Computed values

LiCuIn2Se4 (I-4) by an optimally tuned hybrid (PBE-based) -> SR exact-exchange weight from optimal tuning 32.7 %, Wannier spread Ω of the orbital used for tuning 2.38 Å²
8H hexagonal perovskite Ba2CrTaO6 by r²SCAN -> lowest optical phonon frequency at Γ 50 cm⁻¹
TiPt12In3 (P4/mmm, no. 123), (112) facet by r²SCAN -> γ_surf 1.8 J/m^2
cadmium pyrophosphate (Cd2P2O7) (C2/m, no. 12) by r²SCAN -> atomic volume 12 Å^3/atom [experimental value: Cd2P2O7 (P-1): volume = 12.12 Å³/atom (292 K, diffraction)]
perovskite SrVO3 by HSE -> calculated E_gap 0.2 eV
HT-clinoenstatite magnesium metasilicate by r²SCAN -> ΔH_f -3.1 eV atom⁻¹ [experimental value: MgSiO3 (phase not stated): formation enthalpy = -3.208 eV/atom (298.15 K)]
ordered Sr1.75Ca0.25MnGe2OS6 (Cm, no. 8) by r²SCAN -> bulk elastic modulus 46 GPa
SrCd23Be6Se30 (P1) by HSEsol -> ΔH_f -0.8 eV atom⁻¹
La4Bi2Te (P4/mmm, no. 123) by r2SCAN+rVV10 (remark: the magnetic order is undecided) -> net spin moment 0.1 μB per atom
CuAlSnSe4 (I-4, no. 82), neutral vacant selenium site by r2SCAN+rVV10 -> vacancy-induced change in total magnetic moment 0.00 μ_B
BeGeAsP (Cc), Te on P's site by a hydrogen-like model (on r2SCAN's band mass) (remark: a hydrogen-like estimate) -> deepest defect energy level above the VBM or below the CBM, whichever is closer (DFT-HSE06) 0.04 eV, E_C − E_D for Te (HSE06) 0.04 eV
Hg2CdS3 (Cc), Cd vacancy by the study of a defect in DD-RSH-CAM (in r2SCAN+rVV10's lattice) -> depth of the defect donor level below the conduction band edge (DD-RSH-CAM functional) 0.36 eV
BaNpO4 (Pbcm, no. 57) by r2SCAN+U -> ΔH_f -3.2 eV atom⁻¹
Co4Ir (I4/m, no. 87) by r²SCAN -> net spin moment 1.7 μB per atom
AgCuZnSiTe4 (I-4, no. 82), (102) facet by r2SCAN+rVV10 (remark: a learned potential puts a cut that couldn't be used 0.06 J/m² lower) -> ionization energy (IE) calculated with a semilocal XC functional 4.95 eV, electron affinity at the semilocal level 3.71 eV
BaBiO(BO3) (Pnma, no. 62) by r2SCAN+rVV10 -> density 6.63 g cm⁻³, E_hull (compound itself excluded from the hull) -14 meV atom⁻¹, cohesive energy 5.66 eV atom⁻¹
Ba4CaMgSi8B4O28 (Cm), (110) surface by r²SCAN -> γ_surf 1.0 J/m^2
Ti7W(CO3)16 (P-1, no. 2) by r²SCAN -> net spin moment 0.0 μB per atom
zinc metasilicate (ZnSiO3) (Ibam, no. 72), fluorine interstitial by the study of a defect (r2SCAN, against HSE06's band edges) -> defect formation energy at mid-gap under the most favorable growth conditions 1.38 eV, formation energy of interstitial F at mid-gap, referenced to elemental F -1.36 eV
CuTl2As (R3m) by r²SCAN -> ΔH_f -0.1 eV atom⁻¹
Fe13Ge3 (Pm-3m, no. 221) by r²SCAN -> elastic shear modulus 33 GPa, Young's modulus 91 GPa
BaAuSb (P6_3/mmc, no. 194), neutral vacant gold site by r²SCAN -> vacancy-induced change in total magnetic moment 0.00 μ_B
Sr3AlSb3 (Cmce) by r²SCAN -> ΔH_f -1.1 eV atom⁻¹
cesium tetramolybdate (Cs2Mo4O13) (P-1, no. 2), start: r²SCAN by GW (G₀W₀@r2SCAN) -> calculated E_gap 5.4 eV
GaAlAsP (I212121) by derived from a search for surface states (r2SCAN) (remark: may differ on a face or cut of like energy) -> semilocal E_g(surface)/E_g(bulk) 77 %
ScGa2 (Imma, no. 74) by r2SCAN+rVV10 -> elongation of the equilibrium crystal shape 1.04, equilibrium morphology flatness 1.12, proportion of the equilibrium particle surface occupied by the dominant facet type 38 %, weighted surface energy of the Wulff shape 1.348 J/m^2, energy of formation of a 5 nm nanocrystal -0.457 eV atom⁻¹, Wulff crystal sphericity 0.95
YIn3S6 (P21/m), (10-1) surface by r2SCAN+rVV10 -> valence band maximum below the vacuum level 6.2 eV
CaLaGa2 (Amm2) by r²SCAN -> density 4.85 g cm⁻³, E_hull (compound itself excluded from the hull) 22 meV atom⁻¹, cohesive energy 3.54 eV atom⁻¹, N(E_F) 0.69 per eV per atom
CeIr3 (R-3m, no. 166), (0001) facet by r²SCAN -> electron work function 3.2 eV
RbCuPdSe5 (P2_1/m, no. 11), neutral vacant selenium site, Se-rich regime by r²SCAN -> energy of formation 0.3 eV
spinel copper thiochromite, (100) facet by r²SCAN -> r²SCAN ΔE_ads(H) -0.54 eV, r²SCAN ΔE_ads(Cl) 0.09 eV, r2SCAN-calculated ΔΔE_ads(H − Cl) -0.63 eV
Be15AlSi16As32 (I-4, no. 82) by r²SCAN -> density 4.09 g cm⁻³, E_hull (compound itself excluded from the hull) 19 meV atom⁻¹, cohesive energy 3.83 eV atom⁻¹, N(E_F) 0.11 per eV per atom